DFT results

NaLaZr₂O₆ (space group Imm2, orthorhombic), +1.2% isotropic strain within the (001) plane by DFT (PBEsol) => strain energy 2.938 meV atom⁻¹, average in-plane stress (tensile positive) 2.889 GPa
IrPtNi₂Si₄ (space group Pm, monoclinic), uniaxial strain ε = -1% along [001] by r2SCAN meta-GGA => longest Ir bond length in the first coordination shell 2.825 angstrom, mean lateral strain ε_lat 0.303 %
Pt₂GeSi (space group Pmc2₁, orthorhombic), +1% isotropic strain within the (001) plane by PET-OMat-S (machine-learned potential) => strain energy 1.400 meV atom⁻¹, average in-plane stress (tensile positive) 1.367 GPa
Mo₃RuNi₂Si₃ (space group P3m1, trigonal) by DFT (PBE) => lattice constant a 3.955 angstrom, cell parameter along the c axis 10.10 angstrom, crystallographic density D_x 7.165 g/cc, average nearest-neighbor distance 2.403 angstrom
Nb₃Ti₂N₅ (space group I4/mmm, tetragonal), using the Hf₃Ti₂N₅ cell parameters by PW91 => mean density of states in a window of roughly ±0.2 eV centred on E_F 0.488 states/eV per atom
corundum (Al₂O₃), P = 15 GPa by DFT (PBEsol) => cell volume per atom 8 Å3/atom [observed: Al2O3 (R-3c) at ambient pressure: volume 8.53 Å³/atom (diffraction)]
TaVSe5 (space group I4mm), at 1.5 GPa by TPSS => calculated band gap 0.0 eV
TiTa5Ru6 (space group P2/m), -2% biaxial strain in the (010) plane by DFT (PBE) => cell volume per atom 15 Å3/atom
cubic perovskite RbMnF₃, uniaxial strain ε = +1% along [110] by r2SCAN meta-GGA => maximum site-projected spin moment 4.548 μB
L12 YAl₃ by r2SCAN meta-GGA => formation energy per atom -0.4 eV/atom [observed: YAl3 (P63/mmc): formation enthalpy -186 kJ/mol (give or take 0.019, at 298 K, by high-temperature Calvet calorimetry)]
CoPd₃AgCd₃ (space group P4mm, tetragonal) by PET-OMat-S (machine-learned potential) => formation energy per atom 0.0 eV/atom
Zn₅S₂Se₂Te (space group I4̄m2, tetragonal), ε = +3% along [001], all other strain components zero by Stillinger-Weber (force field) => strain energy 6.514 meV atom⁻¹, axial stress under uniaxial loading (tensile positive) 2.977 GPa
Ti4Al2CN (space group P-3m1), +2.25% biaxial strain in the (0001) plane by DFT (PBE) => lattice strain Δd/d_0 of the (0001) planes -1.327 %
LaAlO3 (space group I4/mcm) by PBE0@PBE => calculated band gap 5.9 eV [observed: LaAlO3 (amorphous): band gap 5.6 eV]
HfNbO₄ (space group P4̄m2, tetragonal), uniaxial strain ε = -3% along [100] by DFT (PBEsol) => cell volume per atom 10 Å3/atom
Cs₂LiGaI₆ (space group P4/mmm, tetragonal) by MACE-MPA-0 (machine-learned potential) (remark: doubtful: it relaxed to a cell whose proportions differ from the given one's by over 8%) => cell volume per atom 44 Å3/atom
Cd2Hg2SeTe3 (space group Cm), +3.38% shear strain between [100] and [010] by RPBE (remark: doubtful: the gap is so narrow that the bands may be crossed or inverted) => calculated E_g^dir 0.053 eV
TaWS4, sheet, +2.4% biaxial strain in its plane by PET-OMat-S (machine-learned potential) => lowest ω_opt(Γ) (< 0 if imaginary) 109.1 1/cm
Mg₆CdZnSe₈ (space group C2/m, monoclinic) by MACE-MPA-0 (machine-learned potential) => formation energy per atom -1.0 eV/atom
ZnHg₄S₅ (space group I4̄m2, tetragonal) by PW91 (remark: doubtful: it includes the strain energy of another functional's geometry) => formation energy per atom -0.2 eV/atom
HfZr2S6 (space group P-3m1) by MACE-MPA-0 (machine-learned potential) => lowest ω_opt(Γ) (< 0 if imaginary) 42.32 1/cm
FePtPdNi (space group Pmmm, orthorhombic), uniaxial strain ε = -1% along [001] by EAM (force field) => strain energy 0.360 meV atom⁻¹, axial stress under uniaxial loading (tensile positive) -0.881 GPa
Zn₂InAl₃O₈ (space group Cm, monoclinic), uniaxial strain ε = +2% along [100] by HSE06@PBE => calculated E_g^dir 3.838 eV
Sc₃InGaN₅ (space group I4mm, tetragonal), uniaxial strain ε = -0.5% along [001] by SevenNet-0 (machine-learned potential) => strain energy 0.247 meV atom⁻¹, axial stress under uniaxial loading (tensile positive) -1.379 GPa